DFT results

r2SCAN+rVV10 run on monoclinic NbO4Cl in #9 finished: low-frequency dielectric constant = 60
DFT-r2SCAN run on zircon-type VYO4 finished: low-frequency dielectric constant = 11 [observed: static permittivity 11.03 (polycrystal, microwave TE01δ resonator)]
r2SCAN+D4 run on monoclinic ZrHgO3 in #12 finished: low-frequency dielectric constant = 12
DFT-r2SCAN run on tetragonal Mo2HfO8 in #126 finished: low-frequency dielectric constant = 12
r2SCAN+rVV10 run on tetragonal Li2CN2 in #139 finished: low-frequency dielectric constant = 5
r2SCAN+rVV10 run on monoclinic AgBiI4O12 in #9 finished: low-frequency dielectric constant = 19
DFT-r2SCAN run on orthorhombic MgS3 in #43 finished: low-frequency dielectric constant = 10
r2SCAN+rVV10 run on rhombohedral MoLiCsO4 in #146 finished: low-frequency dielectric constant = 6